Bi2O2Se (C2/c), (001) surface, 11.5 Å film; r²SCAN+D4; theoretical energy band gap: 2.2 eV
ordered Zr0.5Ti0.5O2 (P-42_1m); GW (G₀W₀@r²SCAN); theoretical energy band gap: 3.9 eV; vs lab value: Zr0.5Ti0.5O2 (alloy, Pbcn): band gap = 3.65 eV (diffuse reflectance at room temperature)
Ti8CuNi2Pt (I4/mmm); LDA; theoretical energy band gap: 0.0 eV
RbTiSe2 (C2/c), (001)-oriented surface, t_film = 8.3 Å; PBEsol; theoretical energy band gap: 0.3 eV